Calculated properties

DFT-PBE run on bixbyite Al2O3 (Ia-3) finished: mass density = 3.744 g/cm³, nearest-neighbor distance averaged over all atoms = 1.876 Å, lattice parameter a = 8.977 Å, ⟨d⟩ from the Al site to its 6 NNs = 1.935 Å; vs experimental value: Al2O3 (α, R-3c): density 3.95 g/cm³ (298 K)
PBE+D3(BJ) run on TiBr2 (P-3m1) finished: mass density = 5.094 g/cm³, nearest-neighbor distance averaged over all atoms = 2.614 Å, lattice parameter a = 3.450 Å, lattice constant c = 6.567 Å, ⟨d⟩ from the Br site to its 3 NNs = 2.614 Å; vs experimental value: density 4.66 g/cm³ (CdI2 type, X-ray diffraction), a = 3.629, c = 6.492 Å (CdI2 type)
DFT-PBEsol run on HgMg (R-3m) finished: mass density = 8.685 g/cm³, nearest-neighbor distance averaged over all atoms = 2.956 Å, lattice parameter a = 3.323 Å, ⟨d⟩ from the Hg site to its 12 NNs = 3.139 Å
DFT-PBEsol run on ScGaIn2N4 (P3m1) finished: mass density = 5.874 g/cm³, nearest-neighbor distance averaged over all atoms = 2.053 Å, lattice parameter a = 3.436 Å, lattice constant c = 11.07 Å, ⟨d⟩ from the Sc site to its 4 NNs = 2.082 Å
DFT-PBE run on Al4Co2MoTa (Pmm2) (remark: not the ground state) finished: mass density = 7.260 g/cm³, nearest-neighbor distance averaged over all atoms = 2.628 Å, lattice parameter a = 3.702 Å, cell length b = 3.862 Å, lattice constant c = 8.042 Å, ⟨d⟩ from the Ta site to its 12 NNs = 2.795 Å
DFT-PBE run on TaNbC2 (R3m) finished: mass density = 8.764 g/cm³, nearest-neighbor distance averaged over all atoms = 2.090 Å, lattice parameter a = 3.417 Å, lattice constant c = 16.75 Å, ⟨d⟩ from the Nb site to its 4 NNs = 2.093 Å
PBE+D3(BJ) run on BiTeF (P6_3mc) finished: mass density = 7.373 g/cm³, nearest-neighbor distance averaged over all atoms = 2.705 Å, lattice parameter a = 4.153 Å, lattice constant c = 10.72 Å, ⟨d⟩ from the F site to its 3 NNs = 2.557 Å
DFT-PBE run on Fe4NaKAs4 (Cmmm), ferromagnetic (001) sheets with alternating magnetization finished: mass density = 5.070 g/cm³, nearest-neighbor distance averaged over all atoms = 2.528 Å
r2SCAN+D3(BJ) run on MoN (C2/m) finished: mass density = 7.940 g/cm³, nearest-neighbor distance averaged over all atoms = 2.077 Å, lattice parameter a = 4.024 Å, cell length b = 4.024 Å, lattice constant c = 6.017 Å, lattice angle β of the conventional cell = 109.3 °; vs experimental value: MoN (hexagonal): density 9.2 g/cm³ (298 K)
DFT-r2SCAN run on SiGeP2O (P21) finished: mass density = 3.095 g/cm³, nearest-neighbor distance averaged over all atoms = 1.917 Å, lattice parameter a = 5.972 Å, cell length b = 5.941 Å, lattice constant c = 6.046 Å, lattice angle β of the conventional cell = 116.7 °
DFT-r2SCAN run on half-Heusler YPdSb (F-43m) finished: mass density = 7.402 g/cm³, nearest-neighbor distance averaged over all atoms = 2.848 Å, lattice parameter a = 6.577 Å, ⟨d⟩ from the Pd site to its 8 NNs = 2.848 Å; vs experimental value: a = 6.497 Å (MgAgAs type (half-Heusler))
DFT-PBEsol run on TaSbO5 (Cmcm) finished: mass density = 4.992 g/cm³, nearest-neighbor distance averaged over all atoms = 1.888 Å, lattice parameter a = 7.441 Å, cell length b = 9.217 Å, ⟨d⟩ from the Sb site to its 5 NNs = 1.893 Å
rev-vdW-DF2 run on MnPSe3 (C2) finished: mass density = 4.948 g/cm³, nearest-neighbor distance averaged over all atoms = 2.301 Å, lattice parameter a = 6.938 Å, cell length b = 10.20 Å, lattice constant c = 6.526 Å, lattice angle β of the conventional cell = 110.3 °
DFT-PBE run on Pb2HfZrO6 (P4/mmm) finished: mass density = 8.933 g/cm³, nearest-neighbor distance averaged over all atoms = 2.252 Å, lattice parameter a = 4.169 Å, lattice constant c = 8.342 Å, ⟨d⟩ from the Hf site to its 6 NNs = 2.080 Å
DFT-r2SCAN run on NaCl-type YP finished: mass density = 4.343 g/cm³, nearest-neighbor distance averaged over all atoms = 2.841 Å, lattice parameter a = 5.681 Å, ⟨d⟩ from the P site to its 6 NNs = 2.841 Å; vs experimental value: density 4.32 g/cm³ (X-ray), a = 5.661 Å (X-ray diffraction)
rev-vdW-DF2 run on FeInPBr (P4mm) finished: mass density = 5.352 g/cm³, nearest-neighbor distance averaged over all atoms = 2.565 Å, lattice parameter a = 3.264 Å, lattice constant c = 8.197 Å, ⟨d⟩ from the Fe site to its 4 NNs = 2.360 Å